Simulation summary

HSE06 run on ZnPd5As (#123), using the MgPd5As cell parameters (remark: without LO-TO splitting) finished: highest phonon wavenumber at q = 0 (without LO–TO splitting) = 231 cm⁻¹
r2SCAN run on β-cobalt aluminide, shear strain of +1.2% between the [110] and [001] directions (remark: without LO-TO splitting) finished: highest phonon wavenumber at q = 0 (without LO–TO splitting) = 357 cm⁻¹
PET-OMat-S+D3(BJ) (machine-learned potential) run on ZrS3 (P21/m), +3% uniaxial strain along [010] (remark: without LO-TO splitting) finished: highest phonon wavenumber at q = 0 (without LO–TO splitting) = 520 cm⁻¹ [observed: unstrained ZrS3 (P21/m): highest zone-centre phonon = 527 cm⁻¹ (298 K, Ag mode, Raman)]
r2SCAN run on In4GaAs4Sb (#119) (remark: without LO-TO splitting) finished: highest phonon wavenumber at q = 0 (without LO–TO splitting) = 239 cm⁻¹
PBEsol run on tellurium dioxide (#43), external pressure of 10 GPa (remark: without LO-TO splitting) finished: highest phonon wavenumber at q = 0 (without LO–TO splitting) = 698 cm⁻¹ [observed: TeO2 (P41212): highest zone-centre phonon = 786 cm⁻¹ (at 85 K, by Raman scattering, on a single crystal)]
rVV10 run on BiInSb2Se6 (R3m) (remark: without LO-TO splitting) finished: highest phonon wavenumber at q = 0 (without LO–TO splitting) = 189 cm⁻¹
BEEF-vdW run on BeMgSi2As4 (#121), using the BeMgGe2As4 cell parameters (remark: without LO-TO splitting) finished: highest phonon wavenumber at q = 0 (without LO–TO splitting) = 456 cm⁻¹
HSE06 run on Ti3TaIn2 (P4/mmm) (remark: without LO-TO splitting) finished: highest phonon wavenumber at q = 0 (without LO–TO splitting) = 255 cm⁻¹
PBEsol run on chalcopyrite lithium thioindate (remark: without LO-TO splitting) finished: highest phonon wavenumber at q = 0 (without LO–TO splitting) = 379 cm⁻¹ [observed: LiInS2 (Pna21): highest zone-centre phonon = 400 cm⁻¹ (at room temperature, by infrared reflectivity, on a single crystal)]
PBEsol run on MgHgS2 (#160) (remark: without LO-TO splitting) finished: highest phonon wavenumber at q = 0 (without LO–TO splitting) = 329 cm⁻¹
PET-MAD-S 1.6 (machine-learned potential) run on FrPtH (#63) (remark: without LO-TO splitting) finished: highest phonon wavenumber at q = 0 (without LO–TO splitting) = 1647 cm⁻¹
r2SCAN run on W5Cr (P4/mmm), on the lattice of V5Cr (remark: without LO-TO splitting) finished: highest phonon wavenumber at q = 0 (without LO–TO splitting) = 380 cm⁻¹
MACE-MPA-0 (machine-learned potential) run on LaMg (#63) (remark: doubtful: it relaxed to a cell whose proportions differ from the given one's by over 8%; without LO-TO splitting) finished: highest phonon wavenumber at q = 0 (without LO–TO splitting) = 226 cm⁻¹
r2SCAN run on Zr2AlN (#166) (remark: without LO-TO splitting) finished: highest phonon wavenumber at q = 0 (without LO–TO splitting) = 511 cm⁻¹
r2SCAN run on KGdPo2 (#194) (remark: without LO-TO splitting) finished: highest phonon wavenumber at q = 0 (without LO–TO splitting) = 142 cm⁻¹
r2SCAN run on CdZn3Se3Te (#25), ε_[010] = +2.4%, uniaxial (remark: without LO-TO splitting) finished: highest phonon wavenumber at q = 0 (without LO–TO splitting) = 216 cm⁻¹
r2SCAN run on Ca2PdAu (#225) (remark: without LO-TO splitting) finished: highest phonon wavenumber at q = 0 (without LO–TO splitting) = 212 cm⁻¹
PBEsol run on VMo5 (#65) (remark: without LO-TO splitting) finished: highest phonon wavenumber at q = 0 (without LO–TO splitting) = 288 cm⁻¹
r2SCAN run on ScTaN2O (#26) (remark: without LO-TO splitting) finished: highest phonon wavenumber at q = 0 (without LO–TO splitting) = 935 cm⁻¹
PET-MAD-S 1.6 (machine-learned potential) run on Y2Cl3I3 (P-6) (remark: doubtful: it relaxed to a cell whose proportions differ from the given one's by over 8%; without LO-TO splitting) finished: highest phonon wavenumber at q = 0 (without LO–TO splitting) = 269 cm⁻¹
r2SCAN run on SrCuPF (#129), using the SrCuAsF cell parameters (remark: without LO-TO splitting) finished: highest phonon wavenumber at q = 0 (without LO–TO splitting) = 287 cm⁻¹
r2SCAN+rVV10 run on WSn2S2Se4 (#156) (remark: without LO-TO splitting) finished: highest phonon wavenumber at q = 0 (without LO–TO splitting) = 344 cm⁻¹
PBEsol run on Tl2Ga3P3S3 (#6), using the Tl2In3P3S3 cell parameters (remark: without LO-TO splitting) finished: highest phonon wavenumber at q = 0 (without LO–TO splitting) = 355 cm⁻¹
PET-OMAD-S+D3(BJ) (machine-learned potential) run on SrLiN (#107) (remark: without LO-TO splitting) finished: highest phonon wavenumber at q = 0 (without LO–TO splitting) = 579 cm⁻¹